Simulation summary

Cs2TlAs (P2_1/m); PBEsol (remark: without LO-TO splitting); ω_max(Γ) 126 1/cm
Ga3Al5As4Sb4 (R3m); HSE06; calculated largest spacing between adjacent energy levels near the Fermi level 0.578 eV; calculated HOMO-LUMO energy gap ΔEHL 0.578 eV
HfZr5TiN7 (Cm); HSEsol; density of electronic states g(E) within roughly 0.4 eV on either side of the Fermi level 0.295 states/eV per atom
Mo4ReS9Te (Cm); r²SCAN+D3(BJ); volume per atom 19 Å^3/atom
YCo2P2 (P-3m1), neutral Co vacancy (VCo), 30 atoms per supercell, pure elements as reference; PET-OMat-S (machine-learned potential); E_form 1.7 eV
Cs2NaUCl6 (Fm-3m), Se substituting for Cl, 16.7% Se; PBEsol+SOC (remark: doubtful: the moment doesn't fit the electron count, so bands are partly filled on this k-mesh); calculated largest spacing between adjacent energy levels near the Fermi level 1.285 eV; calculated HOMO-LUMO energy gap ΔEHL 0.000 eV
TiCrC2 (P6_3/mmc); r²SCAN; density of electronic states g(E) within roughly 0.4 eV on either side of the Fermi level 0.217 states/eV per atom
Ba2IrO4 (I4/mmm), neutral O vacancy (VO) (next to 1 Ir), 35 atoms per supercell, pure elements as reference; MACE-MPA-0 (machine-learned potential); E_form 3.9 eV
Ti3Rh6Fe2Co (C2/m); PBEsol; D_calc 9.844 g cm⁻³; avg. NN distance rNN 2.595 angstrom; lattice parameter a 8.991 angstrom; unit-cell parameter b 5.398 angstrom; lattice parameter c 6.488 angstrom; interaxial angle β in the conventional cell 93.46 °
Ba5V5O14 (P-3m1), Mo dopant on a vanadium site (Mo_{V}) (site 2 of 3), 1-in-5 replacement; r²SCAN+rVV10; substitution energy 2.6 eV
CsCl-type FeSi, Pb dopant on a Si site (PbSi), 1-in-16 replacement; r²SCAN+SOC; substitution energy 5.6 eV
AsP3 (Pm), free-standing 2D crystal, 2L; HSE06+D3(BJ) (remark: doubtful); ionization energy 5.8 eV
MoReS3Te (Pm), free-standing 2D crystal, 1 monolayer; rVV10; energy of cleavage 0.5 J/m2
ZrSnPt2S8 (P-3m1); N12-SX; calculated largest spacing between adjacent energy levels near the Fermi level 1.357 eV; calculated HOMO-LUMO energy gap ΔEHL 1.357 eV
FrRbMnF6(110) (F-43m), 6.3 Å thick; r²SCAN+rVV10 (remark: doubtful: it includes the strain energy of another functional's geometry); surface energy 0.2 J/m2
ScCr6Ge6 (P6/mmm); r²SCAN; lattice parameter a 5.018 angstrom; lattice parameter c 8.215 angstrom; D_calc 7.348 g cm⁻³; avg. NN distance rNN 2.543 angstrom; separation of the closest pair of atoms 2.504 angstrom [measured: a = 5.102, c = 8.229 Å (HfFe6Ge6 type)]
Cs2TaBr6(110) (Fm-3m), 3.8 Å thick; r²SCAN; workfunction 3.6 eV
MnS2 (P6_3mc); LDA (remark: doubtful: it includes the strain energy of another functional's geometry); enthalpy of formation -0.6 eV atom⁻¹ [measured: MnS2 (hauserite, Pa-3): formation enthalpy = -223.8 kJ/mol, or -0.7732 eV/atom (298.15 K)]
SrMgGaGe2(100) (I-4m2), 4.3 Å thick; r²SCAN; workfunction 3.5 eV
AgAuCl4 (C2/c), free-standing 2D crystal, 2L; optB88-vdW; conduction band minimum below the vacuum level 6.1 eV
Gd2Si2O7(010) (P2_1/c), 11.0 Å thick; HISS; conduction band minimum below the vacuum level 1.6 eV
Na2AgCl3 (Immm), (100) surface, 7.9 Å film; PBEsol; surface energy 0.3 J/m2
high-pressure hexagonal Li2CO3; r²SCAN; lattice parameter a 4.587 angstrom; lattice parameter c 5.295 angstrom
GeI2 (P6_3mc), Ga dopant on a Ge site (GaGe), 1-in-8 replacement; r²SCAN+rVV10 (remark: doubtful: the moment doesn't fit the electron count, so bands are partly filled on this k-mesh); calculated largest spacing between adjacent energy levels near the Fermi level 1.209 eV; calculated HOMO-LUMO energy gap ΔEHL 0.000 eV [measured: undoped GeI2 (P-3m1): band gap = 2.59 eV (optical measurement)]